Calculated properties

## Sn2Rh in I4/mcm, no spin
DFT (r2SCAN) results
volume: 19.7 Å³ per atom
experiment: Sn2Rh (I4/mcm): volume 19.37 Å³/atom (diffraction)

## Cd2Si2AsP3 in C2
hybrid DFT (HSE06) results
calculated E_g (direct): 1.92 eV
calculated E_g (with SOC): 1.91 eV
density: 4.26 g/cm3
E_hull (compound itself excluded from the hull): 4 meV atom⁻¹

## Zr4PbC2 in Cmcm
r2SCAN+rVV10 results
calculated bandgap energy: 0.00 eV

## Cu3Nb2O8 in P-1
hybrid DFT (HSE06) results
calculated bandgap energy: 3.31 eV
experiment: Cu3Nb2O8 (P-1): band gap 2.5 eV (film, 145 nm, 295 K, UV-vis absorption edge)

## PdMoZr2 in Fm-3m
DFT (r2SCAN) results
B_0: 159 GPa

## FeMn3Ge2 in Ibam
DFT (r2SCAN) results
B_0: 93 GPa

## Sr3CdO4 in Cmmm
hybrid DFT (HSE06) results
calculated bandgap energy: 3.61 eV

## MoGd2O6 in C2/c
r2SCAN+U results
remark: the magnetic order is undecided
net magnetization: 0.00 μB per atom

## Sc4GeTe4 in C2/m
DFT (r2SCAN) results
ΔE for the lowest-energy site swap of two unlike atoms: 1.09 eV

## W2CuAl5 in P4/mmm, (112) surface, slab: large
RPBE results
ΔE_F (RPBE): -1.48 eV

## thallium cadmium chloride (TlCdCl3) in Pnma, (110) face
r2SCAN+rVV10 results
surface formation energy: 0.37 J/m²

## Nb3Al2C in P4132
DFT-PBEsol results
heat of formation: -0.50 eV per atom

## Cs3Mo15Te17 in P63/m
DFT (r2SCAN) results
density: 6.52 g/cm3
E_hull (compound itself excluded from the hull): 1 meV atom⁻¹
cohesive energy: 4.08 eV per atom
DOS(E_F): 0.32 per eV per atom

## Al3GaN4 in Pm
the study of doping limits (r2SCAN, against HSE06's band edges) results
n-type doping limit below the conduction band minimum: -0.07 eV
p-type doping limit relative to the valence band maximum: 0.24 eV
max(n-type doping limit below CBM, p-type doping limit above VBM): 0.24 eV

## ScNi4In in F-43m
DFT (r2SCAN) results
density: 8.18 g/cm3
E_hull (compound itself excluded from the hull): -55 meV atom⁻¹
DOS(E_F): 0.74 per eV per atom

## antiperovskite AlLa3N in Pm-3m, (211) face
r2SCAN+rVV10 results
work function: 2.62 eV